Within r2SCAN+D3(BJ), C₇H₄F₂Se [P2₁/m, No. 11] (at 0.5 GPa) (remark: doubtful: the cell isn't fully relaxed) is found to have a mean electron effective mass of 1.40 m_e.
Within Stillinger-Weber (force field), Hg₂Cd₃Se₄Te [Imm2, No. 44] (-2% biaxial strain in the (100) plane) is found to have a volume of 28.3 Å³/atom.
C6H14N4O4S2 [P-1] (at 1 GPa) was studied in PET-OMat-S+D3(BJ) (machine-learned potential), where its volume equals 9.3 Å³/atom. As measured, C6H14N4O4S2 (P-1) at ambient pressure has a volume of 10.85 Å³/atom (300 K, diffraction).
Cs4Au2PAs [Amm2] was studied in PET-OMat-S+D3(BJ) (machine-learned potential), where its shear modulus (Hill average) equals 7.63 GPa, its Young's modulus (Hill average) equals 20.28 GPa, its Poisson's ratio (Hill average) equals 0.329, its longitudinal speed of sound in a polycrystal equals 2.216 km/s, its transverse speed of sound in a polycrystal equals 1.119 km/s and its elastic Debye temperature equals 114.0 K.
Within DFT-PBEsol, Hf₂Cu₂AlSiAs₂ [P4̄m2, No. 115] (remark: without LO-TO splitting) is found to have a highest zone-center phonon frequency of 348 cm-1.
Within DFT-PBEsol, Ni₃Ag₆InSb [Cm, No. 8] (+1% uniaxial strain along [010]) is found to have a volume of 15.7 Å³/atom.
Within DFT-HSE06, Ba₂NiP₂ [I4/mmm, No. 139] (at 2 GPa) (remark: doubtful) is found to have a calculated band gap of 0.69 eV.
Within r2SCAN+D3(BJ), As₂SSe₂ [R3̄m, No. 166] (-1.2% uniaxial strain along [11-20]) is found to have a volume of 21.8 Å³/atom.